Simulation summary

BaPbN2C2S2Cl2 (space group Pm) by HSE06@PBE => theoretical band gap Eg 3.81 eV
LiV2O4 (space group Fd-3m), +1.5% biaxial strain in the (001) plane, other dimensions held by r2SCAN meta-GGA => net magnetization 0.43 μ_B/atom
CrPC (space group R-3m), at 3 GPa by rev-vdW-DF2 => atomic volume 10.5 Å^3/atom
MoVS4 (space group P-6m2) by PBE+D3(BJ) => atomic volume 16.9 Å^3/atom
TlPbI3 (space group Pm-3m) by DFT-LDA => GH 6.94 GPa, Young's modulus (Voigt–Reuss–Hill average) 18.87 GPa, elastic stiffness constant C11 57.35 GPa, elastic stiffness constant C12 4.86 GPa, elastic stiffness constant C44 1.53 GPa
SrPbSiGeO6 (space group Pmmm) by DFT (PBE) => theoretical band gap Eg 0.52 eV
CrNbO4 (space group Cmmm), +1.5% uniaxial strain along [010] by DFT (PBE) => net magnetization 0.50 μ_B/atom
Cu2S (space group Pn-3m) by WC => formation enthalpy 0.10 eV per atom [measured: Cu2S (phase not stated): formation enthalpy = -79.5 kJ/mol]
fcc Au, -2.25% biaxial strain in the (001) plane, other dimensions held by DFT (PBEsol) => mean nearest-neighbour distance 2.821 Å, shortest center-to-vertex distance in the Au coordination polyhedron 2.821 Å, longest Au–neighbour distance in the first coordination sphere 2.854 Å
ScTiCu2 (space group P4/mmm), -1.2% biaxial strain in the (001) plane by DFT-LDA => net magnetization 0.10 μ_B/atom
NaLuMn2O6 (space group Pmn2_1) by PBE+U => largest on-site spin moment 3.150 Bohr magnetons
Hf2ZrTiO8 (space group C222), +2.4% biaxial strain in the (001) plane by r2SCAN+D3(BJ) (remark: doubtful) => effective mass of electrons 1.03 m_e
fcc Ag by DFT (PBE) => atomic volume 17.8 Å^3/atom [measured: volume = 17.06 Å³/atom (diffraction)]
Sr2TiRuO6 (space group P4/mmm) by DFT (PBE) => atomic volume 12.2 Å^3/atom
AlB3As4 (space group Imm2), at 4.5 GPa by rev-vdW-DF2 (remark: doubtful: the average over energy may be far from the value at the Fermi level itself, and can even change the other way) => N(E) within ~0.4 eV of EF 0.158 states/eV per atom
rock-salt LuBi (space group Fm-3m), +1.6% uniaxial strain along [111], other dimensions held by PBEsol+D3(BJ) => N(E) within ~0.2 eV of EF 0.153 states/eV per atom, average electron speed at the Fermi level 7.898 10⁵ m/s, strain energy Es 2.056 meV per atom, uniaxial tensile stress (negative in compression) 1.558 GPa
ordered Ta0.5Nb0.5N (space group Pmmn) by r2SCAN+rVV10 => atomic volume 10.7 Å^3/atom
ordered Ge0.9Si0.1 (space group R3m), -1.2% biaxial strain in the (0001) plane by GFN1-xTB (tight binding) => atomic volume 23.8 Å^3/atom
LaAl6 (space group Pm-3m) by WC => atomic volume 31.4 Å^3/atom
Mg2SbBr (space group P-6m2) by PET-OMat-S (machine-learned potential) => GH 7.80 GPa, Young's modulus (Voigt–Reuss–Hill average) 21.70 GPa, ν_VRH 0.391
Ga4Sb3Bi (space group P-4m2) by SevenNet-l3i5 (machine-learned potential) => formation enthalpy -0.09 eV per atom
Ga2AlP3 (space group I-4m2) by HSE06@PBE => theoretical Eg^dir 2.537 eV
SC16 CuBr, at 2 GPa by PET-OMAD-S (machine-learned potential) (remark: without LO-TO splitting) => highest Γ-point phonon frequency 210 cm^-1 [measured: CuBr (F-43m) at ambient pressure: highest zone-centre phonon = 138 cm⁻¹ (single crystal, 80 K, Raman)]
In2GaSe3, sheet by DFT (PBEsol) => ionization potential (IP) 5.86 eV